Calculated properties

We ran PBEsol on InSc$_{3}$N$_{4}$ (space group Cmmm) ((001)-plane biaxial strain: -1.2%) and found that its longest distance from N to its first shell of neighbours is 2.301 Å and its strain normal to the (001) plane is 0.628 %. When LaH$_{2}$F (space group P6/mmm) (-0.8% strain applied along the [11$\bar{2}$0] axis) is calculated with PBEsol, the lattice constant c is 4.611 Å, the density is 3.905 g/cm³, the mean distance to the nearest neighbour is 2.338 Å, the shortest distance from La to its first shell of neighbours is 2.306 Å, the longest distance from La to its first shell of neighbours is 2.388 Å and the mean transverse strain is 0.132 %. We ran PBEsol on Ca4Al2TaNbO12 (space group I4/mmm) (remark: doubtful) and found that its hole mass (harmonic mean over directions) is 1.313 m_e. We ran LDA on AuCu3Sn4 (space group C2/m) (+4.5% shear strain between [010] and [100]) and found that its density of states within about 0.2 eV of the Fermi level is 0.317 states/eV per atom. We ran r2SCAN on L10 FeNi (space group P4/mmm) and found that its bulk modulus is 197 GPa. We ran SevenNet-0 (machine-learned potential) on BiLiPd$_{2}$ (space group Pm$\bar{3}$m) and found that its bulk modulus is 87 GPa. When marcasite iron ditelluride is calculated with r2SCAN, the lowest optical phonon at the zone centre (negative if imaginary) is 116.4 cm⁻¹. We ran r2SCAN on YSc4InN6 (space group Cm) and found that its shear modulus (Hill average) is 134.7 GPa, its Young's modulus (Hill average) is 328.9 GPa, its Poisson's ratio (Hill average) is 0.221, its longitudinal speed of sound in a polycrystal is 8.408 km/s and its transverse speed of sound in a polycrystal is 5.029 km/s. When 19H-silicon carbide ((0001)-plane biaxial strain: -2.4%) is calculated with HSE06@PBE, the computed smallest direct gap is 4.127 eV. In the lab, unstrained SiC (3C, F-43m) shows a smallest direct gap of 6.0 eV (298 K). When an atomically thin sheet of GST124 is calculated with HSE06@PBE (remark: doubtful), the ionization energy is 5.15 eV. When TiNb$_{2}$HfSi$_{8}$ (space group Amm2) is calculated with r2SCAN, the computed band gap is 0.00 eV. We ran SCAN on magnesium aluminate (space group Cmcm) (remark: doubtful: it includes the strain energy of another functional's geometry) and found that its energy relative to the R3m structure is 49.86 meV/atom. When NbScLi$_{4}$N$_{4}$ (space group P2/m) is calculated with PET-MAD-S 1.6 (machine-learned potential), the volume is 9.5 Å³/atom. When InGa3AlAs5 (space group R3m) is calculated with r2SCAN+rVV10, the mean electron effective mass is 0.04 m_e. We ran r2SCAN on aluminum arsenide ((110)-plane biaxial strain: -1.5%) and found that its energy relative to the unstrained cell is 5.272 meV/atom and its mean in-plane stress, positive in tension is -2.479 GPa. We ran PBE on Zr$_{2}$SrBaO$_{6}$ (space group P4/mmm) (under 8 GPa pressure) and found that its change in volume is -4.665 %. We ran PBEsol on TiSiN (space group I-4m2) and found that its density of states within about 0.2 eV of the Fermi level is 0.735 states/eV per atom. We ran PBEsol on Al$_{2}$Nb$_{3}$TiC$_{2}$ (space group P3m1) ((0001)-plane biaxial strain: +1.2%) and found that its volume is 14.3 Å³/atom. When FeNbB (space group P$\bar{6}$2m) is calculated with vdW-DF-cx, the computed band gap is 0.00 eV. When Ta4Nb2N3 (space group Cm) (-1% biaxial strain in the (001) plane) is calculated with r2SCAN, the volume is 13.2 Å³/atom. We ran LDA on corundum-type titanium(III) oxide (remark: doubtful) and found that its density of states within about 0.2 eV of the Fermi level is 0.429 states/eV per atom. When NbSSe (space group P-6m2) (P-6m2 order with 5% unlike pairs) is calculated with r2SCAN (remark: doubtful), the density of states within about 0.4 eV of the Fermi level is 0.676 states/eV per atom. When SnMoSe$_{4}$ (space group P2/m) is calculated with rVV10, the density of states within about 0.2 eV of the Fermi level is 0.555 states/eV per atom. We ran B3LYP on AgCd2GaS4 (space group Pmn21) and found that its computed band gap is 2.54 eV. As measured, it has a band gap of 2.15 eV (300 K).